We ran PET-MAD-S 1.6 (machine-learned potential) on BiKO₂ (R3̄m, #166) (5 GPa) and found that its lowest zone-centre optic mode frequency (negative when imaginary) is 25.20 cm⁻¹.
Measurements on ScN (Fm-3m) find a bulk modulus of 221 GPa (powder, synchrotron XRD in a diamond anvil cell to 53.9 GPa). We ran GGA-PBEsol on rock-salt ScN (Fm-3m) and found that its bulk elastic modulus is 214 GPa.
We ran r²SCAN+D4 on AlCu₂GaO₄ (Imm2, #44) ((001) biaxial strain, ε_∥ = +1%, ε_⊥ = 0) and found that its effective mass of electrons is 0.55 m_0.
When CNbSiTi (R3m, #160) is calculated with vdW-DF-cx, the DOS near E_F (about ±0.2 eV) is 0.607 states/eV per atom and the mean Fermi velocity ⟨v_F⟩ is 4.134 10⁵ m/s.
We ran PET-MAD-S 1.6 (machine-learned potential) on S₇SeSn₄ (R3m, #160) and found that its formation energy is -0.51 eV atom⁻¹.
When gamma-CuI (F-43m) is calculated with GGA-PBEsol, the extraordinary minus ordinary refractive index is 0.000.
When GaAl2PAs2 (P3m1) (+1% uniaxial strain along [0001], other dimensions held) is calculated with GGA-PBE, the ΔE vs. the undeformed cell is 0.979 meV per atom and the uniaxial stress (tension positive) is 1.401 GPa.
When Li8GeO6 (P63cm) is calculated with rigid-ion Morse (force field), the Hill-averaged shear modulus G_H is 40.64 GPa, the VRH Young's modulus is 108.1 GPa, the elastic constant C11 is 151.1 GPa, the elastic constant C12 is 79.72 GPa, the elastic constant C13 is 78.04 GPa and the elastic constant C33 is 178.8 GPa.
We ran GGA-PBE on Al₂Ga₃In₃N₈ (Cm, #8) (biaxially strained by +1.5% in the (100) plane) and found that its calculated energy gap is 0.78 eV.
We ran GGA-PBEsol on Ba₃O₉Ti₂Zr (Pmm2, #25) (under uniaxial strain of +1% in the [001] direction) and found that its ΔE vs. the undeformed cell is 0.519 meV per atom and its uniaxial stress (tension positive) is 1.478 GPa.
As measured, unstrained CdS (P63mc) has a band gap of 2.4 eV (295 K). We ran PW91 on wurtzite CdS (P63mc) (+3% biaxial strain in the (0001) plane) and found that its calculated energy gap is 0.95 eV.
When MoVS2Se2 (P-6m2) is calculated with DFT-LDA (remark: doubtful: it includes the strain energy of another functional's geometry), the formation energy is -0.90 eV atom⁻¹.
We ran GFN1-xTB (tight binding) on TiS2 (P-3m1) (+2.4% uniaxial strain along [1-100], other dimensions held) (remark: doubtful: it relaxed to a cell whose proportions differ from the given one's by over 8%; without LO-TO splitting) and found that its highest Γ-point phonon frequency is 306 cm⁻¹.
We ran MACE-MPA-0+D3(BJ) (machine-learned potential) on pyrite-type CdSe₂ and found that its formation energy is -0.38 eV atom⁻¹.
We ran DFT-LDA on a two-dimensional structure of C₂CuN₂Se₂ (fixed CuC₂N₂S₂ cell) and found that its average nearest-neighbor distance ⟨d_NN⟩ is 1.434 Å, its separation of the outermost nuclei along the surface normal is 3.652 Å and its average first-shell bond length around the Se site is 1.765 Å.
When CN₂Nb₆ (P3̄1m, #162) (ordered P3̄1m structure with 33% unlike-atom pairs) is calculated with MACE-MPA-0 (machine-learned potential), the Hill-averaged shear modulus G_H is 91.48 GPa, the VRH Young's modulus is 244.9 GPa, the highest zone-center phonon frequency of the computed cell is 603.6 cm⁻¹ and the configurational energy (P312 ordering taken as zero) is -7.448 meV per atom.